Computed values

* BrCaI₂K(010) slab [P2₁/m], film thickness 4.6 Å: DFT-LDA ionisation energy 6.45 eV
* Rh₂Ta₃V₃ [R32], neutral Ta vacancy (Vac_Ta), 32 atoms/cell: hybrid DFT (HSE06) density of electronic states g(E) within roughly 0.4 eV on either side of the Fermi level 0.592 states/eV per atom
* Pt2SSe3 [Pm], sheet, 1 layer: rVV10 (remark: doubtful) ionisation energy 6.01 eV
* ordered SrMg₀.₅Zn₀.₅(110) slab [P4/mmm], film thickness 11.0 Å: rMS-RPBEl vacuum work function 2.47 eV
* BaAg2Sb2 [Cmme], La substituting for Ba, 1 in 6: PET-OMat-S (machine-learned potential) ΔE_sub 0.24 eV
* As₂CdRb₂Sr [P4̄m2], neutral Sr on the Rb site (SrRb), 24-atom simulation cell, with respect to the elemental phases: hybrid DFT (HSE06) (remark: doubtful: it includes the strain energy of another functional's geometry) formation energy E_f 0.08 eV
* AuCu₃In(001) slab [Imma], film thickness 6.4 Å: DFT (r2SCAN) mean nearest-neighbour distance 2.488 Å, slab thickness between the outermost nuclei 4.758 Å, minimum atomic pair distance r_min 2.382 Å
* BiCHf₂(112̄0) slab [P6₃/mmc], film thickness 3.4 Å: DFT (r2SCAN) surface energy σ 1.26 J/m2
* Na2CdSiSe4 [I-4], (100) surface, 13.4 Å film: PET-MAD-S 1.6 (machine-learned potential) surface energy σ 0.26 J/m2
* AgInO₈SSe [Cm]: GAM electron band mass 0.48 m_0
* Al₄CuNi₅(101) slab [P4/mmm], film thickness 11.3 Å: hybrid DFT (HSE06) density of electronic states g(E) within roughly 0.2 eV on either side of the Fermi level 0.348 states/eV per atom
* Bi₃GaIn₂ [P2/m]: MACE-MPA-0 (machine-learned potential) (remark: doubtful) InBi–GaBi mixing energy (P4/mmm endmembers as reference) 4.233 meV/atom
* Cu₄GaY₅ [P4/mmm]: DFT (r2SCAN) atomic volume 21.2 Å³/atom
* MgRh3In2 [P4/mmm], (110) surface, 6.7 Å film: TM (remark: doubtful: it includes the strain energy of another functional's geometry) surface energy σ 1.85 J/m2
* SnZr₃(001) slab [Cmcm], film thickness 5.1 Å: hybrid DFT (HSE06) density of electronic states g(E) within roughly 0.2 eV on either side of the Fermi level 0.788 states/eV per atom
* CaSnO3 [R-3], Nb substituting for Sn, 1 in 8: DFT (PBEsol) (remark: doubtful: the cell isn't fully relaxed) ΔE_sub -2.12 eV
* Mo₄TaW₃ [Pmmm], Re-for-Mo substitution (ReMo) (next to 8 W), 1/16 substitution: SG4 (remark: doubtful: it includes the strain energy of another functional's geometry) ΔE_sub -0.02 eV
* Co₄Ge₆Hf [I4̄2m]: MACE-MPA-0 (machine-learned potential) atomic volume 14.8 Å³/atom
* CaScSe2 [P4/mmm]: HSE03 density of electronic states g(E) within roughly 0.4 eV on either side of the Fermi level 0.372 states/eV per atom
* MoTe2 [P63mc], sheet, 2 layers: HISS calculated VBM–CBM gap 1.52 eV; vs expt.: MoTe2 (P63/mmc): optical gap 1.1 eV (nanostructure, 1 layer, absorption spectrum)
* AuPd₅Sb [P4/mmm]: DFT (PBEsol) density of electronic states g(E) within roughly 0.4 eV on either side of the Fermi level 0.570 states/eV per atom
* LaPtSn₂ [P2₁/m], Zr-for-La substitution (ZrLa) (15-fold site), 1/8 substitution: DFT (PBEsol) ΔE_sub 1.60 eV
* Al₄AuBa₂Pd [Amm2], neutral Ba vacancy (VBa) (19-fold site), 32 atoms/cell: DFT (r2SCAN) average outward movement of the atoms coordinating the defect site -0.046 Å, maximum change in position of a host atom 0.372 Å
* HgMg₂Se₃(010) slab [Cc], film thickness 19.1 Å: hybrid DFT (HSE06) ionisation energy 6.58 eV
* AlPd₂Sr [R3̄m]: DFT (PBEsol) bulk modulus B 62 GPa
* K2Ag2GeSe4 [Fddd], (001) surface, 10.7 Å film: hybrid DFT (HSE06) electron affinity (EA) 2.84 eV
* CSc₂ [P3̄m1]: HSE12 density of electronic states g(E) within roughly 0.4 eV on either side of the Fermi level 0.468 states/eV per atom
* ordered Cd₀.₇₅Zn₀.₂₅Se [P4̄3m], neutral Se vacancy (VSe), 32 atoms/cell: hybrid DFT (HSE06) calculated width of the largest electronic gap close to EF 2.284 eV, calculated gap between the highest occupied and lowest unoccupied levels 2.284 eV
* BaAu12 [C2/m], Cd substituting for Au (site 2 of 3), 1 in 24: hybrid DFT (HSE06) density of electronic states g(E) within roughly 0.4 eV on either side of the Fermi level 0.215 states/eV per atom
* ScBN2 [C2/m], (001) surface, 9.8 Å film: rev-vdW-DF2 (remark: doubtful: it includes the strain energy of another functional's geometry) surface energy σ 0.60 J/m2
* Zr6RhAs2 [P31m]: mBEEF density of electronic states g(E) within roughly 0.4 eV on either side of the Fermi level 0.810 states/eV per atom
* CrO₅P [Cc], W-for-Cr substitution (WCr), 1/4 substitution: DFT (PBEsol) total spin magnetic moment of the cell 4 Bohr magnetons, largest atomic spin magnetic moment 1.381 Bohr magnetons